As measured, O3Sb2 (Fd-3m) has a volume of 17.10 Å³/atom (diffraction). DFT-LDA predicts that cubic O3Sb2 (Fd-3m, #227) has a cell volume per atom of 16.1 Å^3/atom. rev-vdW-DF2 gives rhombohedral C4PtSi4Sn (R3m, #160) (remark: doubtful: the gap is so narrow that the bands may be inverted) a hole effective mass (harmonic mean over directions) of 0.212 m0. r²SCAN+rVV10 gives tetragonal MnNiZn2 (P4/mmm, #123) a calculated band gap Eg of 0.00 eV. When MgO (periclase, Fm-3m) is measured, the density is 3.584 g/cm³ (single crystal, 298 K). GGA-PBE predicts that B3 MgO has a crystallographic density Dx of 2.728 g cm⁻³, a nearest-neighbor distance averaged over all atoms of 1.997 Å, a length of lattice vector a of 4.613 Å and a ⟨d⟩ from the Mg site to its 4 NNs of 1.997 Å. rSCAN predicts that AuSn2 (Fm-3m) has a density of states within about 0.2 eV of the Fermi energy of 0.513 states/eV per atom. GGA-PBE predicts that trigonal Cd4SSeTe2 (P3m1, #156) (P3m1 order with 30% unlike pairs) has a crystallographic density Dx of 5.298 g cm⁻³, a nearest-neighbor distance averaged over all atoms of 2.699 Å, a length of lattice vector a of 4.485 Å and a c-axis lattice parameter of 29.35 Å. PET-OMAD-S (machine-learned potential) gives W3HfO8 (P2/m) a cell volume per atom of 11.4 Å^3/atom. As measured, unstrained AuIn2 (Fm-3m) has a band gap of 0 eV (a metal, no gap). rSCAN predicts that fluorite-type AuIn2 (-1% biaxial strain in the (001) plane) has a calculated band gap Eg of 0.00 eV.